Q: What does PET-OMat-S (machine-learned potential) give for AgAl2Cu (space group P4mm) ([100] axis strained uniaxially by -1.5%)?
A: The volume is 15 Å³ per atom.

Task: estimate the PBEsol result for SnSi2C3 (space group Imm2).
Answer: volume 12 Å³ per atom

Task: estimate the r2SCAN+rVV10 result for MoTi2Al (space group Fm-3m).
Answer: volume 16 Å³ per atom

Q: What does GFN1-xTB (tight binding) give for C5Ge2Si3 (space group P3m1)?
A: The volume is 12 Å³ per atom.

Q: What does LDA give for Al2CoNi (space group P4/mmm) (at 4 GPa)?
A: The volume is 11 Å³ per atom.

Q: What does PBE+D3(BJ) give for PSe (space group P-3m1) ([11-20] axis strained uniaxially by +2.25%)?
A: The volume is 19 Å³ per atom.

Q: What does PBE give for O6Si2Ti (space group C2) ((001)-plane biaxial strain: -0.75%)?
A: The volume is 15 Å³ per atom.

Task: estimate the PBEsol result for Fe3MnPd2Pt2 (space group Pmmm) ([100] axis strained uniaxially by -2.4%).
Answer: volume 13 Å³ per atom

In the lab, unstrained ZnTe (F-43m) shows a volume of 28.22 Å³/atom (diffraction).
Task: estimate the Stillinger-Weber (force field) result for zinc telluride (ZnTe) (space group P63mc) ([11-20] axis strained uniaxially by +0.75%).
Answer: volume 28 Å³ per atom

When Cs2TlBiF6 (Fm-3m) is measured, the volume is 23.01 Å³/atom (diffraction).
Q: What does PBEsol give for Cs2TlBiF6 (space group Fm-3m)?
A: The volume is 24 Å³ per atom.

Q: What does EAM (force field) give for FeNiPdPt (space group Pmmm) (at 4 GPa)?
A: The volume is 13 Å³ per atom.

Experimentally, unstrained CoFe (Pm-3m) has a volume of 11.66 Å³/atom (diffraction).
Q: What does PBE give for CoFe (space group P-6m2) ((0001)-plane biaxial strain: -0.5%)?
A: The volume is 11 Å³ per atom.